With r²SCAN+rVV10, we obtain for P2Se3 (No. 166) (remark: without LO-TO splitting) an ω_max(Γ) of 367 cm⁻¹.

With PBEsol, we obtain for ordered In0.5Al0.5P0.5As0.5 (No. 25) (-4.5% biaxial strain in the (001) plane, other dimensions held) (remark: without LO-TO splitting) an ω_max(Γ) of 460 cm⁻¹.

Calculations on C15 HfV2 with PBEsol (remark: without LO-TO splitting) yield an ω_max(Γ) of 272 cm⁻¹.

Calculations on BP (No. 216) (on the lattice of BAs) with PBE (remark: without LO-TO splitting) yield an ω_max(Γ) of 669 cm⁻¹. In experiments on unstrained BP (zinc blende, F-43m), the highest zone-centre phonon is 794 cm⁻¹ (300 K, Raman scattering).

With LDA, we obtain for LiPbI3 (Pm-3m) (remark: without LO-TO splitting) an ω_max(Γ) of 101 cm⁻¹.

Calculations on Zn2SSe (P-4m2) (+3% biaxial strain in the (100) plane) with PBEsol (remark: without LO-TO splitting) yield an ω_max(Γ) of 271 cm⁻¹.

With PET-OMat-S (machine-learned potential), we obtain for RuNbO4 (No. 65) (remark: without LO-TO splitting) an ω_max(Γ) of 643 cm⁻¹.

With PBEsol, we obtain for WCo2 (No. 227) (remark: without LO-TO splitting) an ω_max(Γ) of 431 cm⁻¹.

With LDA, we obtain for Ca3SnCl8 (P3m1) (remark: without LO-TO splitting) an ω_max(Γ) of 296 cm⁻¹.

Calculations on InAl2Sb3 (No. 44) with PBEsol (remark: without LO-TO splitting) yield an ω_max(Γ) of 307 cm⁻¹.

With r²SCAN, we obtain for ordered Ca0.5Sr0.5O2 (No. 97) (+1.5% uniaxial strain along [001]) (remark: without LO-TO splitting) an ω_max(Γ) of 871 cm⁻¹.

Calculations on In5AlP6 (No. 115) (at 6 GPa) with PBEsol (remark: without LO-TO splitting) yield an ω_max(Γ) of 448 cm⁻¹.

Calculations on ordered Ge0.25Si0.75O2 (No. 71) with r²SCAN (remark: without LO-TO splitting) yield an ω_max(Γ) of 938 cm⁻¹.

With PBE, we obtain for ordered BaHf0.5Ti0.5O3 (No. 225) (remark: without LO-TO splitting) an ω_max(Γ) of 758 cm⁻¹.

Calculations on wurtzite InAs (No. 186) with PBE (remark: without LO-TO splitting) yield an ω_max(Γ) of 203 cm⁻¹. As measured, InAs (P63mc) has a highest zone-centre phonon of 217.2 cm⁻¹ (nanostructure, 78 K, Raman scattering).

Calculations on a sheet of WTe2 with r²SCAN (remark: without LO-TO splitting) yield an ω_max(Γ) of 245 cm⁻¹.